Computed values

inverse perovskite LiBaF3 was studied in DFT-r2SCAN, where its clamped-ion permittivity ε∞ computed with the r2SCAN functional equals 2.49.
Within DFT-r2SCAN, CaZn2N2 (P-3m1) is found to have a clamped-ion permittivity ε∞ computed with the r2SCAN functional of 6.97.
BeGeP2 (I-42d) was studied in DFT-r2SCAN, where its clamped-ion permittivity ε∞ computed with the r2SCAN functional equals 9.57.
AlTaO4 (Pbcn) was studied in DFT-r2SCAN, where its clamped-ion permittivity ε∞ computed with the r2SCAN functional equals 4.50.
MoP2Se2 (P63/mmc) was studied in DFT-r2SCAN, where its clamped-ion permittivity ε∞ computed with the r2SCAN functional equals 11.60.
Within DFT-r2SCAN, GaSb(PO4)2 (C2) is found to have a clamped-ion permittivity ε∞ computed with the r2SCAN functional of 2.75.
Measurements on LaAlO3 (R-3c) find an electronic permittivity of 4.51 (perovskite, single crystal, FTIR reflectivity with factorized TO-LO fit). Within DFT-r2SCAN, rhombohedral LaAlO3 (R-3c) is found to have a clamped-ion permittivity ε∞ computed with the r2SCAN functional of 4.40.
KHCl2 (R-3m) was studied in DFT-r2SCAN, where its clamped-ion permittivity ε∞ computed with the r2SCAN functional equals 2.09.
Janus SnSeS (P3m1) was studied in DFT-r2SCAN, where its clamped-ion permittivity ε∞ computed with the r2SCAN functional equals 7.90.
Within DFT-r2SCAN, La3PSe3 (Pm-3m) is found to have a clamped-ion permittivity ε∞ computed with the r2SCAN functional of 8.18.
K2SnAs2 (Ibam) was studied in DFT-r2SCAN, where its clamped-ion permittivity ε∞ computed with the r2SCAN functional equals 6.06.
Cd2SiS4 (I-42m) was studied in DFT-r2SCAN, where its clamped-ion permittivity ε∞ computed with the r2SCAN functional equals 4.91.
CsH2F3 (C2) was studied in DFT-r2SCAN, where its clamped-ion permittivity ε∞ computed with the r2SCAN functional equals 1.87.
CsCuMoSe4 (I-4) was studied in DFT-r2SCAN, where its clamped-ion permittivity ε∞ computed with the r2SCAN functional equals 6.49.
Within DFT-r2SCAN, Na3AgS2 (Ibam) is found to have a clamped-ion permittivity ε∞ computed with the r2SCAN functional of 3.83.
MgGa2Ge2O8 (Cmce) was studied in DFT-r2SCAN, where its clamped-ion permittivity ε∞ computed with the r2SCAN functional equals 3.58.
Ca4Hg3Zn4F18 (P-1) was studied in DFT-r2SCAN, where its clamped-ion permittivity ε∞ computed with the r2SCAN functional equals 2.95.
RbAgS (Cmcm) was studied in DFT-r2SCAN, where its clamped-ion permittivity ε∞ computed with the r2SCAN functional equals 4.15.
Within DFT-r2SCAN, AlAsO4 (P3121) is found to have a clamped-ion permittivity ε∞ computed with the r2SCAN functional of 2.56.
Within DFT-r2SCAN, Ruddlesden-Popper Ba2PbO4 (I4/mmm) is found to have a clamped-ion permittivity ε∞ computed with the r2SCAN functional of 4.58.
NaIOF4 (I4) was studied in DFT-r2SCAN, where its clamped-ion permittivity ε∞ computed with the r2SCAN functional equals 1.84.
Within DFT-r2SCAN, Cs2(HF2)Br (C2/m) is found to have a clamped-ion permittivity ε∞ computed with the r2SCAN functional of 2.56.
In the lab, PbZrO3 (Pbam) shows an electronic permittivity of 4.8. Within DFT-r2SCAN, rhombohedral PbZrO3 (R3m) is found to have a clamped-ion permittivity ε∞ computed with the r2SCAN functional of 5.42.
Within DFT-r2SCAN, BaZnPF (P4/nmm) is found to have a clamped-ion permittivity ε∞ computed with the r2SCAN functional of 6.40.